Computed values

When PbSnS2 (Cm) (-3% biaxial strain in the (010) plane) is calculated with PET-MAD-S 1.6 (machine-learned potential), the energy relative to the unstrained cell is 12.54 meV/atom and the mean in-plane stress, positive in tension is -2.855 GPa. When ideal beta-cristobalite germanium(IV) oxide is calculated with rigid-ion Morse (force field), the volume is 21 Å³ per atom. As measured, GeO2 (P42/mnm) has a volume of 9.26 Å³/atom (diffraction). When Cs2Pb2Cl3Br3 (P-4m2) (at 1 GPa) is calculated with DFT-PBEsol, the hole mass (harmonic mean over directions) is 0.134 m_e. When PtReTe4 (P2/m, #10) is calculated with DFT-PBEsol (remark: doubtful: it includes the strain energy of another functional's geometry), the formation energy is 0.0 eV per atom. When a 2D form of Ga3Se2S is calculated with DFT-PBE, the electron effective mass is 0.18 electron masses. We ran DFT-PBE on TiMo3N2 (Imm2, #44) (+1% biaxial strain in the (001) plane) and found that its longest distance from Mo to its first shell of neighbours is 2.160 Å and its strain normal to the (001) plane is -0.755 %. We ran DFT (LDA) on h-BN (P63/mmc) (+0.75% uniaxial strain along [0001]) and found that its energy relative to the unstrained cell is 0.073 meV/atom and its uniaxial stress, positive in tension is 0.339 GPa. We ran DFT (LDA) on Zr2Ti2NbN5 (C2/m, #12) (-3% biaxial strain in the (001) plane) and found that its density of states within about 0.2 eV of the Fermi level is 0.378 states/eV per atom. When Ba2SrHf3O9 (P-3m1, #164) is calculated with MACE-MPA-0 (machine-learned potential), the shear modulus (Hill average) is 97.21 GPa, the Young's modulus (Hill average) is 242.8 GPa, the elastic constant C11 is 288.4 GPa, the elastic constant C12 is 94.27 GPa, the elastic constant C13 is 101.7 GPa and the elastic constant C33 is 278.8 GPa. When Ga8P3As5 (P2, #3) (-1.5% uniaxial strain along [100]) is calculated with DFT (r2SCAN) (remark: doubtful), the electron effective mass is 0.08 electron masses. We ran HSE06@PBE on HfSn2SiO8 (Cmmm) (-1.5% biaxial strain in the (001) plane) and found that its calculated band gap is 4.3 eV. When Pd3Ni4Ge4Si (I4mm, #107) is calculated with PET-OMat-S (machine-learned potential), the shear modulus (Hill average) is 15.05 GPa, the Young's modulus (Hill average) is 43.60 GPa, the elastic constant C11 is 189.2 GPa, the elastic constant C12 is 108.0 GPa, the elastic constant C13 is 114.7 GPa and the elastic constant C33 is 240.6 GPa. We ran DFT-PBEsol on Cu2AgSn (Fm-3m, #225) (+2.25% biaxial strain in the (001) plane) and found that its volume is 15 Å³ per atom. We ran hybrid DFT (HSE06) on a 2D form of Sb4S3SeTe2 (+1% uniaxial strain along a shortest lattice vector) (remark: doubtful) and found that its ionization energy is 5.5 eV. When GaB3N2Sb2 (Pmm2, #25) is calculated with rVV10, the formation energy is 0.5 eV per atom. We ran rev-vdW-DF2 on Ti3VC4 (Pm-3m, #221) and found that its volume is 10 Å³ per atom. We ran DFT-PBE on tetragonal CsAuI3 and found that its volume is 45 Å³ per atom. As measured, it has a volume of 41.49 Å³/atom (297 K, diffraction). We ran DFT-PBEsol on Cd2ZnTe3 (Imm2) (-0.75% uniaxial strain along [001]) and found that its volume is 32 Å³ per atom. We ran DFT-PBEsol on NiAs-type platinum monobismuthide (at 3 GPa) and found that its lattice constant a is 4.327 Å, its lattice constant c is 5.456 Å, its density is 15.17 g/cm³, its mean distance to the nearest neighbour is 2.787 Å, its shortest distance from Bi to its first shell of neighbours is 2.846 Å and its longest distance from Bi to its first shell of neighbours is 2.846 Å. In the lab, PtBi (P63/mmc) at ambient pressure shows a = 4.315, c = 5.49 Å (diffraction). When PdNi2 (Immm) (spins ferromagnetic) is calculated with DFT-PBE, the volume is 12 Å³ per atom. When Pb4Ge5C (R3m, #160) is calculated with DFT (r2SCAN), the density of states within about 0.2 eV of the Fermi level is 0.226 states/eV per atom. When Ca3PbF8 (P4/mmm, #123) (+5.4% shear strain between [110] and [001]) is calculated with DFT-PBE, the electron effective mass is 1.39 electron masses. When CoCuAl (I4mm) is calculated with RPBE, the mean Fermi velocity is 3.723 10⁵ m/s. When Cu2GaN2I (I-4m2, #119) (on the lattice of Cu2AlN2I) is calculated with BLYP, the density of states within about 0.2 eV of the Fermi level is 0.432 states/eV per atom.